First-principles data

r2SCAN predicts that KBaScMoO6 (P42/mmc) has a formation enthalpy of -2.87 eV atom⁻¹.

r2SCAN predicts that Sc₂₇GeN₂₄ (P3m1, #156) (remark: the magnetic order is undecided) has a magnetic moment of 0.02 μ_B/atom.

r2SCAN predicts that a neutral selenium vacancy in Sr₃SnSeS₃ (R3m, #160) has a M_tot(with vacancy) − M_tot(pristine) of 0.00 μ_B.

HSE06 gives Ca3Al2P4 (C2/c) a theoretical energy band gap of 1.93 eV.

r2SCAN predicts that the (10-10) surface of TiTaN2 (P-6m2) has a surface formation energy of 2.79 J/m².

HSE06 predicts that Co₈(TeO₄)(SO₄)₇ (Cmm2, #35) (remark: the magnetic order is undecided) has a maximum local moment m_max of 2.63 μ_B, a spontaneous magnetization of 0.00 T and an energy advantage of parallel spin alignment over the best alternative arrangement of -6 meV per magnetic atom.

Experimentally, AgFeS2 (I-42d) has a band gap of 0.88 eV (nanostructure, optical measurements on nanowire ensembles). HSE06 gives AgFeS2 (I-42d) a theoretical smallest direct band-gap energy E_g,dir of 2.12 eV and a theoretical E_gap with SO coupling of 1.87 eV.

HSE06 predicts that CsCdScSeS₂ (Cmc2₁, #36) has a formation enthalpy of -1.46 eV atom⁻¹.